Crystal; Symmetry; Case; Functional; Remark; Result; experimental value
ordered Sn0.25Ge0.75; P-4m2, no. 115; -; DFT-LDA; -; average DOS within approximately ±0.2 eV of the Fermi level 0.055 states/eV per atom; -
zinc blende Si0.5Ge0.5; -; +0.75% biaxial strain in the (001) plane; WC; -; hole effective mass (harmonic mean over directions) 0.115 m_e; -
Li2SbNbO6; R-3, no. 148; +1.5% uniaxial strain along [0001]; DFT (PBEsol); -; average volume per atom 11 Å³ per atom; -
WMo3S8; Imm2; -0.5% biaxial strain in the (010) plane; PET-OMat-S+D3(BJ) (machine-learned potential); -; average volume per atom 17 Å³ per atom; -
ordered Hf0.25Ti0.75N; P4/mmm, no. 123; -0.5% biaxial strain in the (001) plane; DFT (PBE); -; "average DOS within approximately ±0.2 eV of the Fermi level 0.422 states/eV per atom; energy difference ΔE with respect to the unstrained lattice 1.173 meV atom⁻¹; average in-plane normal stress (+ tensile, − compressive) -3.269 GPa"; -
MoO3 (molybdenum(VI) oxide); -; sheet, +1.6% biaxial strain in its plane; DFT (PBE); -; ionization potential 8.6 eV; -
AgCuPdSn; R3m; at 9 GPa; r2SCAN meta-GGA; -; average volume per atom 15 Å³ per atom; -
Be3ZnSSe3; R3m, no. 160; -; PET-OMat-S (machine-learned potential); -; "elastic tensor component C44 40.60 GPa; Poisson's ratio (Hill) 0.241; longitudinal acoustic velocity (polycrystalline average) 5.657 km/s; transverse wave speed cT in a polycrystalline solid 3.303 km/s; θD from elastic constants 415.6 K"; -
Pb4Ga; I4/mmm, no. 139; -; PET-MAD-S 1.6 (machine-learned potential); -; bulk modulus 46 GPa; -
NiPS3 (nickel phosphorus trisulfide); C2/m, no. 12; -; HSEsol; -; "calculated minimum direct band gap 2.869 eV; largest atomic spin magnetic moment 1.536 Bohr magnetons"; band gap = 1.6 eV (monoclinic, approximate), ordered moment = 1.05 μB (monoclinic layered honeycomb, for Ni, quoted from earlier experiment)
In3GaSbP3; R3m; -1.5% biaxial strain in the (0001) plane; DFT-LDA; -; minimum optical phonon frequency ω_min at the Γ point (imaginary modes negative) 50.80 cm-1; -
Ti2NF2Cl; Pmmm, no. 47; -; SevenNet-0 (machine-learned potential); -; formation energy from the elements -2.3 eV/atom; -
BP; P63/mmc; -; DFT-LDA; -; average volume per atom 16 Å³ per atom; BP (F-43m): volume = 11.68 Å³/atom (diffraction)
WTe2 (tungsten ditelluride); -; sheet; PW91; -; E_vac − E_CBM 3.7 eV; -
InAlO3; C2/m; -; DFT (PBEsol); -; calculated electronic band gap 2.1 eV; -
NaLaS2; I41/amd; -; SevenNet-l3i5+D3(BJ) (machine-learned potential); -; average volume per atom 24 Å³ per atom; -
Al6PAs3Sb2; Pmm2, no. 25; -; DFT (PBE); doubtful: it includes the strain energy of another functional's geometry; formation energy from the elements -0.4 eV/atom; -
InAlSe3; R-3, no. 148; -; WC; -; average volume per atom 23 Å³ per atom; -
GaS (gallium(II) sulfide); R-3m, no. 166; -1% uniaxial strain along [1-100]; r2SCAN meta-GGA; doubtful: it includes the strain energy of another functional's geometry; energy difference ΔE with respect to the unstrained lattice 0.761 meV atom⁻¹; -
Ga2TeSe; -; sheet; DFT (PBEsol); doubtful; ionization potential 5.4 eV; -
Gd5Ga3B; P6_3/mcm, no. 193; -; PBE+U; -; "cell parameter a 8.961 angstrom; length of lattice vector c 6.346 angstrom"; -
CoAuCu2Zn4; Pmmm, no. 47; -; DFT (PBEsol); -; average volume per atom 13 Å³ per atom; -
21R-silicon carbide; -; -0.8% biaxial strain in the (0001) plane; DFT (PBE); -; "hole effective mass (harmonic mean over directions) 0.713 m_e; energy difference ΔE with respect to the unstrained lattice 2.517 meV atom⁻¹; average in-plane normal stress (+ tensile, − compressive) -4.790 GPa"; unstrained SiC (phase not stated): hole mass = 1 m_e
Sr2MnFeO6; P4/mmm, no. 123; -; DFT (PBEsol); -; "cell parameter a 3.793 angstrom; length of lattice vector c 7.597 angstrom; crystallographic density Dx 5.804 g/cm^3; mean distance to the closest neighbouring atom 2.052 angstrom; shortest bond length from O to its first coordination sphere 1.892 angstrom; first-shell O bond distance (max.) 1.906 angstrom"; -
Ru2PtAgAl4; R-3m, no. 166; -; RPBE; -; average DOS within approximately ±0.2 eV of the Fermi level 0.590 states/eV per atom; -
ordered AlSe0.5S0.5; P-6m2, no. 187; -2.4% biaxial strain in the (0001) plane; DFT-LDA; -; average volume per atom 22 Å³ per atom; -
ScSbSeTe2; -; sheet, -2.4% biaxial strain in its plane; PET-OMAD-S (machine-learned potential); -; minimum optical phonon frequency ω_min at the Γ point (imaginary modes negative) 45.91 cm-1; -
Pd2Na; P6_3/mmc, no. 194; +2.4% biaxial strain in the (0001) plane, other dimensions held; DFT (PBE); -; calculated electronic band gap 0.0 eV; -
Sc2In2AlN5; C2/m, no. 12; -; r2SCAN meta-GGA; -; "shortest bond length from In to its first coordination sphere 2.227 angstrom; first-shell In bond distance (max.) 2.395 angstrom"; -
TiTaCoAl3; Amm2, no. 38; -; r2SCAN meta-GGA; -; average DOS within approximately ±0.2 eV of the Fermi level 0.400 states/eV per atom; -
CaPbZr2S6; Pmm2; -; HSE06@PBE; -; calculated electronic band gap 1.8 eV; -
Ge2NF; Pmn2_1, no. 31; -; DFT-LDA; -; electron effective mass 0.17 m_e; -